## Y2PtPdBi2 (R3m)
PBE results
E_form: -1.0 eV per atom

## Ga4Se3Te3, two-dimensional crystal, constrained to the Sb4Se3Te3 lattice
r²SCAN results
remark: doubtful: a control may not isolate what it is meant to, or may not be quite as described
ionisation energy: 5.4 eV

## HfFeGe (P-62m, no. 189)
PET-OMat-S (machine-learned potential) results
volume per atom: 15 Å³/atom

## TaNb2N3 (Pmn21, no. 31), biaxial ε_∥ = +1.6%, (001) plane
PBE results
density of electronic states g(E) within roughly 0.4 eV on either side of the Fermi level: 0.098 states/eV per atom
strain-induced change in total energy: 11.98 meV atom⁻¹
average in-plane stress (tensile positive): 10.91 GPa

## w-boron nitride, biaxial ε_∥ = +0.8%, (11-20) plane
PBEsol results
calculated bandgap energy: 4.9 eV
measured: unstrained BN (h-BN, P63/mmc): band gap = 5.9 eV (approximate)

## CdZn3Te4 (Cm)
revPBE results
electron effective mass m*: 0.09 m0

## TlAlPAs (P3m1, no. 156)
PET-MAD-S 1.6+D3(BJ) (machine-learned potential) results
single-crystal elastic constant C44: 23.31 GPa
ν_H: 0.308
longitudinal sound velocity v_l (polycrystalline): 4.278 km s⁻¹
transverse wave speed c_T in a polycrystalline solid: 2.254 km s⁻¹
Debye characteristic temperature from elastic data: 257.2 K

## Sc5InN6 (C2/m)
PET-MAD-S 1.6 (machine-learned potential) results
E_form: -1.8 eV per atom

## Ga6AlN7 (C2/m, no. 12), biaxial ε_∥ = +1%, (100) plane
LDA results
calculated smallest valence-to-conduction band gap at the same k-point: 0.685 eV

## CrSbS3, sheet, -1.2% biaxial strain in its plane
LDA results
density of electronic states g(E) within roughly 0.2 eV on either side of the Fermi level: 0.459 states/eV per atom
spin polarization P close to the Fermi level: 57.87 %
largest atomic spin magnetic moment: 2.389 Bohr magnetons

## ScTaO4 (P-4m2)
SevenNet-0 (machine-learned potential) results
volume per atom: 11 Å³/atom

## Pb2SiGe3 (Cm, no. 8), +2.4% uniaxial deformation along [001]
LDA results
calculated bandgap energy: 0.0 eV

## MgBr2, sheet
PBEsol results
electron effective mass m*: 0.40 m0

## ScGaO3 (Pnma, no. 62)
r²SCAN results
total-energy difference E − E_C2/m: -41.31 meV atom⁻¹

## LiZnCoF6 (P42nm, no. 102)
PBE+U results
total magnetic moment per atom: 0.4 Bohr magnetons per atom

## nickel monoxide, two-dimensional crystal
LDA results
remark: doubtful
density of electronic states g(E) within roughly 0.2 eV on either side of the Fermi level: 0.629 states/eV per atom

## WSSe (P3m1, no. 156)
PBE results
remark: doubtful: it includes the strain energy of another functional's geometry
E_form: -0.7 eV per atom

## AuCu6 (R-3m, no. 166), -0.5% uniaxial deformation along [0001]
PBEsol results
remark: doubtful
strain averaged over the two transverse directions: 0.133 %

## CdI2-type magnesium diiodide
r²SCAN+rVV10 results
volume per atom: 34 Å³/atom
measured: volume = 34.18 Å³/atom (150 K, diffraction)

## MgZn2O3 (I-4m2, no. 119), biaxial ε_∥ = +2.4%, (001) plane
PBE results
calculated smallest valence-to-conduction band gap at the same k-point: 1.432 eV
measured: MgZn2O3 (alloy, P63mc): band gap = 3.99 eV (film, optical transmission)

## matlockite-type yttrium oxide chloride, biaxial ε_∥ = +1.5%, (001) plane
rev-vdW-DF2 results
electron effective mass m*: 0.86 m0

## Rb2MnI6O18 (R-3)
PBE+U results
E_form: -1.1 eV per atom

## GaAl2B2As5 (Imm2, no. 44)
MACE-MPA-0+D3(BJ) (machine-learned potential) results
remark: without LO-TO splitting
highest-frequency Γ mode without LO–TO splitting: 457 cm⁻¹

## hexagonal H4NF, +2.25% shear, axes [1-100] and [0001]
vdW-DF-cx results
calculated smallest valence-to-conduction band gap at the same k-point: 6.665 eV

## rock-salt CaO (Fm-3m)
PBEsol+D3(BJ) results
calculated smallest valence-to-conduction band gap at the same k-point: 3.871 eV
measured: smallest direct gap = 6.88 eV (NaCl structure, 2 K, at X)

## Cs3MgBr5 (I4/mcm)
LDA results
electron effective mass m*: 0.32 m0

## TaZr2GeO8 (P-4m2)
r²SCAN results
remark: doubtful
density of electronic states g(E) within roughly 0.4 eV on either side of the Fermi level: 0.197 states/eV per atom

## rock-salt CsCl (Fm-3m)
GW (G₀W₀@PBE) results
calculated bandgap energy: 7.5 eV
measured: CsCl (Pm-3m): band gap = 8.3 eV

## B2NP (P3m1, no. 156), +3% axial strain along [0001] at fixed cross-section
PBEsol results
min. optical phonon freq. at Γ (imag. as negative): 278.4 cm⁻¹

## rocksalt lanthanum monoarsenide (Fm-3m, no. 225), +1.5% uniaxial deformation along [110]
MACE-MPA-0 (machine-learned potential) results
strain-induced change in total energy: 1.942 meV atom⁻¹
uniaxial stress (+ tensile, − compressive): 1.397 GPa

## A-type lutetium(III) oxide, +1.6% uniaxial deformation along [0001]
PBE results
strain-induced change in total energy: 1.368 meV atom⁻¹
uniaxial stress (+ tensile, − compressive): 2.284 GPa

## B2 AlNi (Pm-3m), +4.5% biaxial strain in the (111) plane, other dimensions held
EAM (force field) results
remark: without LO-TO splitting
highest-frequency Γ mode without LO–TO splitting: 315 cm⁻¹